formula & space group & system & theory & remark & heat of formation [eV per atom] & measured \\
\hline
NbTaN2 & P-3m1 & - & r2SCAN meta-GGA & doubtful: it includes the strain energy of another functional's geometry & -1.3 & - \\
SnTiSr2O6 & P4/mmm & - & DFT-LDA & - & -3.1 & - \\
A15 trimolybdenum silicide & - & - & SCAN & doubtful: it includes the strain energy of another functional's geometry & -0.3 & formation enthalpy -116.4 kJ/mol (298 K, Knudsen effusion) \\
AlPtBa & P-6m2 & - & r2SCAN meta-GGA & doubtful: it includes the strain energy of another functional's geometry & -0.8 & - \\
Cu4CoNiSn2 & C2/m & 2 + 2 superlattice & DFT-LDA & - & 0.0 & - \\
YAl2N3 & P-3m1 & - & DFT (PBEsol) & - & -1.3 & - \\
Ga4AsPSb2 & P-4m2 & superlattice with a 1 + 1 repeat & PBE+D3(BJ) & - & -0.2 & - \\
NiPtSi2 & Pmc2_1 & - & MACE-MPA-0 (machine-learned potential) & - & -0.6 & - \\